First-principles data

Co3AlSi5 (C2/c) / r²SCAN / K$_{0}$ 181 GPa
Ag(NH3)CN (Pbcm) / r²SCAN+rVV10 / volume per atom 11 A^3/atom; vs experiment: volume = 11.67 Å³/atom (150 K, diffraction)
Ni$_{6}$ZnAl (P4/mmm) / r²SCAN / plasma frequency ω$_{p}$ 4.94 eV / square root of the mean-square Fermi velocity 4.30 ×10⁵ m/s / interconnect figure of merit ρλ 9.81 ×10⁻¹⁶ Ω m² / ω$_{p}$,min 4.72 eV / largest principal plasma frequency 5.05 eV / product of resistivity and electron mean free path along the most favourable axis 9.55 ×10⁻¹⁶ Ω m²
CaMg(HAsO4)2·2H2O (P-1) / r²SCAN+rVV10 / ΔE$_{hull}$ 14 meV/atom / atomisation energy per atom 4.34 eV/atom / ρ 3.04 g/cc
La$_{3}$Ni$_{2}$Ag$_{2}$Si$_{4}$ (Immm) / r²SCAN / N(E$_{F}$) 0.66 per eV per atom
AgPdPt$_{2}$O$_{6}$ (Cmmm) / r²SCAN / mean Bader charge on silver atoms 0.95 e / mean Bader charge on palladium atoms 0.99 e / mean Bader charge on platinum atoms 1.65 e / mean Bader charge on oxygen atoms -0.87 e
K$_{2}$GeCl$_{4}$F$_{2}$ (C2/m) / r²SCAN shifted to the HSE06 gap / refractive index at 589 nm for light polarized almost perpendicular to the bc plane 1.58 / n (λ = 589 nm, E at 8° to c) 1.67 / refractive index at 589 nm for light polarized along b 1.67
C$_{3}$H$_{4}$N$_{4}$O (P2$_{1}$/c) / r²SCAN+rVV10 / m* of holes at 11° from the a-axis 3.6 m0 / hole effective mass at 11° from the normal to the ab plane 8.5 m0 / hole mass along the b-axis 32 m0
CaAgAu (C2/m) / r²SCAN / CIELAB lightness 84 / CIE a* -5 / CIELAB b* (+ yellow, − blue) 1 / CIELAB chroma 5
K$_{3}$Zn$_{2}$SnF$_{9}$ (P$\bar{3}$m1) / r²SCAN / ΔE$_{hull}$ 78 meV/atom / atomisation energy per atom 3.83 eV/atom / ρ 3.88 g/cc / E$_{form}$ (SOC) -2.714 eV/atom
EuMgNi$_{2}$Ge$_{2}$ (P$\bar{3}$m1) / r²SCAN / 5d orbital population per Eu atom (occupied states) 1.8 / centre of gravity of the occupied Eu 5d states with respect to the Fermi energy -2.94 eV / 4f orbital population per Eu atom (occupied states) 6.8 / centre of gravity of the occupied Eu 4f states with respect to the Fermi energy -0.38 eV / 3d orbital population per Ni atom (occupied states) 8.9 / centre of gravity of the occupied Ni 3d states with respect to the Fermi energy -2.01 eV
Au$_{2}$VBr$_{6}$ (C2/c) / r²SCAN+U+rVV10 / 5d orbital population per Au atom (occupied states) 9.7 / centre of gravity of the occupied Au 5d states with respect to the Fermi energy -2.71 eV / 3d orbital population per V atom (occupied states) 3.5 / centre of gravity of the occupied V 3d states with respect to the Fermi energy -2.68 eV / 4p orbital population per Br atom (occupied states) 5.3 / centre of gravity of the occupied Br 4p states with respect to the Fermi energy -2.77 eV
Pb$_{3}$Se$_{2}$Cl$_{2}$ (C2/m) / r²SCAN+rVV10 shifted to the HSE06 gap / n (λ = 589 nm, E at 22° to c) 2.84 / index of refraction at 18° to the a-axis for a wavelength of 589 nm 3.48 / refractive index at 589 nm for light polarized along b 3.72
Pd$_{5}$Zn$_{2}$Si (Pbam) / r²SCAN (remark: metallic, and in good metals electrons carry most of the heat) / Pugh ratio (K/G) 2.95 / v$_{l}$ 4.89 km s⁻¹ / shear sound velocity 2.36 km s⁻¹ / mean sound velocity v$_{m}$ 2.66 km s⁻¹ / θ$_{Debye}$ 328 K / κ$_{min}$ 0.92 W/m-K
SrCaAg (Pnma) / r²SCAN / visible transmittance T$_{vis}$ at a film thickness of 10 nm 53 % / energy width ΔE of the hyperbolic window 0.00 eV / absorptive part ε$_{2}$ of the interband dielectric function averaged from 800 to 2500 nm 32
La2YSb3 (P-3m1) / r²SCAN+rVV10 / V$_{zz}$(La) 0.33 ×10²¹ V/m² / asymmetry parameter of the electric field gradient at La 0.00 / absolute value of the nuclear quadrupole coupling constant of lanthanum 1.63 MHz / highest ν$_{NQR}$(La) 0.350 MHz / V$_{zz}$(Y) -0.21 ×10²¹ V/m² / asymmetry parameter of the electric field gradient at Y 0.00